First-principles data

DFT (PBEsol) gives hexagonal-diamond Ge [P63/mmc] a mean atomic volume of 23.0 Å³/atom. Experiment gives Ge (Fd-3m) a volume of 22.63 Å³/atom (298 K, diffraction).

DFT (PBEsol) predicts that GaAs [P42/mnm] (+2.4% biaxial strain in the (001) plane) has a mean atomic volume of 25.2 Å³/atom. Experiment gives unstrained GaAs (F-43m) a volume of 22.59 Å³/atom (diffraction).

r2SCAN+rVV10 predicts that ordered PbHgSe$_{1.5}$Te$_{0.5}$ [#156] has a mean atomic volume of 34.6 Å³/atom.

DFT-LDA predicts that CuPtSb [#216] has a mean atomic volume of 18.2 Å³/atom.

HISS+SOC gives BeGaAlTe$_{4}$ [#82] (+0.8% biaxial strain in the (001) plane) a mean atomic volume of 28.8 Å³/atom.

r2SCAN meta-GGA gives ordered In$_{0.5}$Al$_{0.5}$P$_{0.5}$As$_{0.5}$ [#25] (-2.4% biaxial strain in the (010) plane) a mean atomic volume of 23.4 Å³/atom.

PET-MAD-S 1.6 (machine-learned potential) gives Al$_{5}$As$_{3}$Se$_{3}$ [#25] a mean atomic volume of 24.1 Å³/atom.

r2SCAN meta-GGA predicts that MgCdZn2Se4 [Pmm2] has a mean atomic volume of 25.0 Å³/atom.